Task: estimate the G₀W₀@HSE06 result for zinc-blende BeS in F-43m (on the r2SCAN structure).
Answer: computed band gap 5.04 eV
Experiment gives it a band gap of 5.5 eV.

Q: What does HSE06 give for CsErZnSe3 in Cmcm (on the r2SCAN+rVV10 structure) (remark: 4f levels left out)?
A: The computed band gap is 3.05 eV.
Experiment gives CsErZnSe3 (Cmcm) an optical gap of 2.56 eV (for the face normal to the 10.9 Å axis, at an unstated temperature, by optical absorption, on a single crystal).